HfMoS3Te [P3m1], at 1 GPa by DFT (r2SCAN) -> average DOS within approximately ±0.2 eV of the Fermi level 0.538 states/eV per atom
PdPtGe [F-43m] by PET-OMat-S (machine-learned potential) -> volume 17.0 Å³/atom
ZnMgO$_2$ [Cmmm], biaxial ε$_∥$ = +0.5%, (001) plane by hybrid DFT (HSE06) -> theoretical electronic band gap 3.77 eV [experiment: ZnMgO2 (alloy, P63mc): band gap 4.5 eV (film)]
yttrium orthoniobate [P2/c], +2.4% axial strain along [100] at fixed cross-section by HSE06+BSE -> binding energy of the first direct exciton 1.118 eV, spectral position of the lowest-energy bright exciton 4.819 eV, RI at 589 nm (incl. excitons) 2.232
Pd$_2$RaBa$_3$O$_6$ [C2] by hybrid DFT (HSE06) (remark: doubtful: the cell and its end members may not have kept one structure) -> Ra$_2$PdO$_3$–Ba$_2$PdO$_3$ mixing energy (Immm endmembers as reference) 3.140 meV per atom
Al$_2$AuPd$_3$Mg$_4$ [C2] by DFT (r2SCAN) -> heat of formation -0.62 eV atom⁻¹
La$_2$Y$_2$PSbBi$_2$ [P2/m], biaxial ε$_∥$ = +2.4%, (100) plane by DFT (r2SCAN) -> longest La bond length in the first coordination shell 3.286 Å, ε$_⊥$ (normal to the (100) plane) -2.187 %
pirquitasite (AZTS) [I-4], 8 GPa by DFT (r2SCAN) (remark: without LO-TO splitting) -> highest Γ-point phonon frequency 388 cm^-1
ZrMo3Ga2C2 [P3m1] by DFT (r2SCAN) -> phonon-limited in-plane resistivity ρ$_{ab}$ at 300 K 36.99 μΩ cm, e-ph resistivity at 300 K (I ∥ c) 361.3 μΩ cm, electron-phonon coupling strength λ 0.791, mean free path l$_e$ of conduction electrons at 300 K 2.910 nm
Pb$_8$Ca$_3$Ba [R32] by DFT (LDA) -> heat of formation -0.23 eV atom⁻¹
NiRhSc$_2$ [P4/mmm] by r2SCAN+rVV10 -> volume 15.9 Å³/atom
MgNbRh2 [P4/mmm] by DFT (r2SCAN) -> elastic stiffness c13 130.6 GPa, elastic stiffness c33 169.0 GPa, elastic stiffness c44 69.16 GPa, isotropically averaged Drude plasma energy 5.160 eV, ab-plane unscreened plasma frequency 4.483 eV, Drude plasma energy ħω_p along the c axis 6.300 eV
ScRbGeCl₆ [P312], (10-10)-plane biaxial strain: -0.75% by hybrid DFT (HSE06) -> theoretical electronic band gap 4.44 eV
WC-type zirconium monotelluride by DFT (PBEsol) -> volume 23.3 Å³/atom [experiment: volume 23.63 Å³/atom (diffraction)]
Al$_3$Ta$_2$Hf$_2$ [P6/mmm] by hybrid DFT (HSE06) -> average DOS within approximately ±0.2 eV of the Fermi level 0.421 states/eV per atom, G$_H$ 92.40 GPa, E$_{Hill}$ 228.9 GPa, elastic stiffness c11 313.8 GPa, elastic stiffness c12 70.77 GPa, elastic stiffness c13 84.00 GPa
In4PAsSb2 [R3m], at 0.5 GPa by DFT (PBEsol) (remark: without LO-TO splitting) -> highest Γ-point phonon frequency 294 cm^-1